First-principles data

r²SCAN gives monoclinic ordered Mo5Ge0.4Si1.6 (No. 15) (spin-restricted) a V/N of 14.6 A^3/atom.
r2SCAN+rVV10 gives FePdSb6 (Pn-3) a V/N of 24.4 A^3/atom.
r²SCAN gives monoclinic tungsten molybdenum nitride (W2MoN5) (No. 8) a V/N of 10.5 A^3/atom.
r²SCAN predicts that monoclinic ZnAl2SiN4 (No. 4) (spin-restricted) has a V/N of 10.3 A^3/atom.
r²SCAN gives CmB2 (P6/mmm) a V/N of 12.5 A^3/atom.
r2SCAN+rVV10 predicts that tetragonal Si3S4 (No. 119) has a V/N of 20.9 A^3/atom.
r²SCAN predicts that cubic strontium nitride (Sr3N2) (No. 206) (spin-restricted) has a V/N of 23.0 A^3/atom.
r2SCAN+rVV10 gives cubic V3Tc4Mn intermetallic (No. 229) a V/N of 13.5 A^3/atom.
r²SCAN predicts that triclinic strontium vanadium antimonide (Sr3VSb3) (No. 2) has a V/N of 33.0 A^3/atom.
r²SCAN predicts that chalcopyrite CdGeP2 has a V/N of 22.4 A^3/atom. Experiment gives it a volume of 22.15 Å³/atom (diffraction).
r2SCAN+rVV10 predicts that monoclinic yttrium rhodium gallium antimonide (YRhGaSb3) (No. 12) has a V/N of 23.2 A^3/atom.
HSE06+D3 gives alpha-Fe2O3 a V/N of 9.9 A^3/atom. In the lab, it shows a volume of 10.06 Å³/atom (diffraction).
r²SCAN gives monoclinic In3C2F (No. 6) a V/N of 19.4 A^3/atom.
r2SCAN+U+rVV10 predicts that Bi4Co4Ga4O21 (P-3) (no spin) has a V/N of 10.9 A^3/atom.
r²SCAN gives DyCo4B (P6/mmm) a V/N of 12.2 A^3/atom.
r²SCAN gives trigonal SrCaNd2Co4 intermetallic (No. 156) a V/N of 26.0 A^3/atom.